DFT results

When orthorhombic WTiSi2 [Pmc21, no. 26] (-2% uniaxial strain along [001]) is calculated with rSCAN, the computed energy gap is 0.00 eV.

When cubic BaSrTi2O6 (BST 50/50) [Fm-3m, no. 225] (-0.5% uniaxial strain along [110]) is calculated with PET-OMAD-S (machine-learned potential), the E(ε) − E(0) is 0.260 meV atom⁻¹ and the uniaxial stress (+ tensile, − compressive) is -1.390 GPa.

When monoclinic WMo2 [C2/m, no. 12] (+2% biaxial strain in the (001) plane, other dimensions held) is calculated with DFT-PBEsol, the average nearest-neighbor distance is 2.732 Å, the shortest W nearest-neighbour distance is 2.732 Å and the largest W–ligand distance in the first coordination shell is 2.775 Å.

We ran DFT (LDA) on tetragonal Pb2SnNbO6 [P4/mmm, no. 123] (at 5 GPa) and found that its relative volume variation is -2.952 %.

We ran DFT (LDA) on hexagonal TaWCo6 [P-6m2, no. 187] (-1% uniaxial strain along [0001]) and found that its computed energy gap is 0.00 eV.

We ran DFT-PBEsol on hexagonal TaMoN2 [P-6m2, no. 187] (remark: without LO-TO splitting) and found that its top zone-centre optical mode is 583 cm^-1.

When monoclinic ordered Ba0.25Ca0.75O [C2/m, no. 12] (-2.25% biaxial strain in the (010) plane) is calculated with PET-OMat-S (machine-learned potential), the E(ε) − E(0) is 8.959 meV atom⁻¹ and the average of the two in-plane principal stresses (tension taken as positive) is -4.120 GPa.

We ran MACE-MPA-0+D3(BJ) (machine-learned potential) on InGa2AlO6 [R3] (R3 order with 100% unlike pairs) and found that its average volume per atom is 10.2 Å³ per atom.

When K2ClBr [P4/mmm] (at 4.5 GPa) is calculated with DFT-PBE, the a-axis lattice constant is 4.345 Å, the c-axis length is 6.144 Å, the density ρ is 2.771 g cm⁻³, the average nearest-neighbor distance is 3.072 Å, the shortest Br nearest-neighbour distance is 3.072 Å and the largest Br–ligand distance in the first coordination shell is 3.072 Å.

We ran PBE+D3 on trigonal PbHgTe2 [P3m1, no. 156] and found that its computed smallest valence-to-conduction band gap at the same k-point is 0.541 eV.

When monoclinic InAlO3 [Cm, no. 8] (-3% biaxial strain in the (001) plane) is calculated with GW (G0W0 from PBE), the computed smallest valence-to-conduction band gap at the same k-point is 3.545 eV.

We ran WC on Ba2BiSbS6 [C2/m] (+4.5% uniaxial strain along [100]) (remark: doubtful) and found that its DOS within ~0.2 eV of EF is 0.223 states/eV per atom.

We ran SevenNet-l3i5 (machine-learned potential) on CuInSn [Cm] (remark: doubtful) and found that its shear modulus (VRH average) is 5.20 GPa, its Young's modulus (Voigt–Reuss–Hill average) is 15.10 GPa, its Poisson's ratio from the Hill-averaged bulk and shear moduli is 0.453, its vL (polycrystal) is 2.881 km/s, its transverse wave speed cT in a polycrystalline solid is 0.841 km/s and its θD from the mean sound velocity is 101.3 K.

When β-bismuth(I) iodide is calculated with rev-vdW-DF2, the directionally averaged hole effective mass (harmonic mean) is 0.642 m_e.

In experiments on VO2 (P21/c), the volume is 9.79 Å³/atom (diffraction). We ran DFT-PBE on CaCl2-type vanadium(IV) oxide and found that its average volume per atom is 10.0 Å³ per atom.

When rhombohedral ordered In0.75Al0.25N [R3m, no. 160] is calculated with WC, the heat of formation is -0.44 eV per atom.